Q: What does WC give for orthorhombic intermetallic TaNb (space group Cmmm)?
A: The N(E) within ~0.2 eV of EF is 1.388 states/eV per atom and the ⟨vF⟩ is 5.433 10⁵ m/s.

Experiment gives unstrained LaFeNi4 (alloy, P6/mmm) an ordered moment of 2.11 μB (for Fe, 20 K, neutron powder diffraction).
Task: estimate the RPBE result for hexagonal intermetallic LaFeNi4 (space group P-6m2) ((0001) plane strained biaxially by +2.25%).
Answer: N(E) within ~0.2 eV of EF 0.969 states/eV per atom, spin polarization near EF -56.30 % and highest spin moment of any atom 2.670 μ_B